Computed values

RbYAl$_8$ (C2/m, No. 12) / PET-OMAD-S (machine-learned potential) / shear modulus (Hill average): 22.71 GPa / Young's modulus (Hill average): 60.04 GPa
InGa$_2$P$_3$ (P3m1, No. 156) / PBEsol / shear modulus (Hill average): 43.59 GPa / Young's modulus (Hill average): 109.9 GPa / elastic constant C11: 140.2 GPa / elastic constant C12: 46.08 GPa / elastic constant C13: 39.76 GPa
BaCaNb$_2$O$_6$ (P4/mmm, No. 123) / SevenNet-l3i5 (machine-learned potential) / shear modulus (Hill average): 62.12 GPa / Young's modulus (Hill average): 165.9 GPa / elastic constant C11: 323.8 GPa / elastic constant C12: 96.14 GPa / elastic constant C13: 87.73 GPa / elastic constant C33: 321.3 GPa
monteponite (CdO) / SevenNet-l3i5 (machine-learned potential) / shear modulus (Hill average): 41.89 GPa / Young's modulus (Hill average): 113.2 GPa / elastic constant C11: 178.4 GPa / elastic constant C12: 100.8 GPa / elastic constant C44: 44.08 GPa / Poisson's ratio (Hill average): 0.351
SbTaBr$_8$ (P2/m, No. 10) / SevenNet-0+D3(BJ) (machine-learned potential) / shear modulus (Hill average): 6.04 GPa / Young's modulus (Hill average): 15.94 GPa / Poisson's ratio (Hill average): 0.320
Al$_4$Ge (R$\bar{3}$m, No. 166) / MACE-MPA-0 (machine-learned potential) / shear modulus (Hill average): 12.03 GPa / Young's modulus (Hill average): 33.30 GPa / elastic constant C11: 75.89 GPa / elastic constant C12: 51.16 GPa / elastic constant C13: 33.15 GPa / elastic constant C33: 57.16 GPa
CaGa$_2$ (Fd$\bar{3}$m, No. 227) / PET-OMat-S (machine-learned potential) / shear modulus (Hill average): 36.88 GPa / Young's modulus (Hill average): 85.52 GPa / elastic constant C11: 89.67 GPa / elastic constant C12: 17.96 GPa / elastic constant C44: 37.57 GPa / Poisson's ratio (Hill average): 0.160
ZrGeO$_4$ (Cmmm, No. 65) / PET-OMAD-S (machine-learned potential) / shear modulus (Hill average): 103.3 GPa / Young's modulus (Hill average): 267.2 GPa / Poisson's ratio (Hill average): 0.293 / longitudinal speed of sound in a polycrystal: 7.880 km/s / transverse speed of sound in a polycrystal: 4.264 km/s / elastic Debye temperature: 635.1 K
Hf$_3$V$_2$CN$_4$ (R3m, No. 160) / PET-OMat-S (machine-learned potential) / shear modulus (Hill average): 138.2 GPa / Young's modulus (Hill average): 346.7 GPa / elastic constant C11: 410.9 GPa / elastic constant C12: 149.3 GPa / elastic constant C13: 148.9 GPa / elastic constant C33: 404.1 GPa
Ga$_2$InSb$_3$ (P3m1, No. 156) / PET-MAD-S 1.6 (machine-learned potential) / shear modulus (Hill average): 24.95 GPa / Young's modulus (Hill average): 63.16 GPa / elastic constant C11: 81.21 GPa / elastic constant C12: 27.39 GPa / elastic constant C13: 23.81 GPa / elastic constant C33: 92.46 GPa
fluorite-type SnO$_2$ (Fm$\bar{3}$m, No. 225) / SevenNet-l3i5 (machine-learned potential) / shear modulus (Hill average): 43.34 GPa / Young's modulus (Hill average): 120.7 GPa / elastic constant C11: 448.6 GPa / elastic constant C12: 54.91 GPa / elastic constant C44: 3.54 GPa / Poisson's ratio (Hill average): 0.392; vs lab value: SnO2 (P42/mnm): Young's modulus 230 GPa (typical, dense ceramic), Poisson's ratio 0.29 (single crystal, Voigt-Reuss-Hill average of ultrasonic elastic constants); SnO2 (rutile, P42/mnm): shear modulus 101.8 GPa
ZnTe$_2$O$_5$ (Pbcn, No. 60) / MACE-MPA-0 (machine-learned potential) / shear modulus (Hill average): 24.60 GPa / Young's modulus (Hill average): 64.99 GPa / Poisson's ratio (Hill average): 0.321 / longitudinal speed of sound in a polycrystal: 4.148 km/s / transverse speed of sound in a polycrystal: 2.130 km/s / elastic Debye temperature: 285.9 K
InAlPAs (Pmm2, No. 25) / PBE / shear modulus (Hill average): 34.73 GPa / Young's modulus (Hill average): 88.17 GPa
Ca2ZnP2 (I4/mmm) / PET-OMAD-S (machine-learned potential) / shear modulus (Hill average): 16.39 GPa / Young's modulus (Hill average): 43.57 GPa / elastic constant C11: 82.91 GPa / elastic constant C12: 32.75 GPa / elastic constant C13: 11.01 GPa / elastic constant C33: 107.0 GPa
Al$_3$GaAs$_4$ (P3m1, No. 156) / PBEsol / shear modulus (Hill average): 39.09 GPa / Young's modulus (Hill average): 99.19 GPa / elastic constant C11: 129.3 GPa / elastic constant C12: 48.94 GPa / elastic constant C13: 34.59 GPa
rock-salt InAs (Fm-3m) / PET-MAD-S 1.6 (machine-learned potential) / shear modulus (Hill average): 30.33 GPa / Young's modulus (Hill average): 78.17 GPa / energy relative to the wurtzite structure: 232.9 meV/atom; vs lab value: InAs (F-43m): Young's modulus 74 GPa; InAs (zincblende, F-43m): shear modulus 31.4 GPa (isotropic polycrystal average)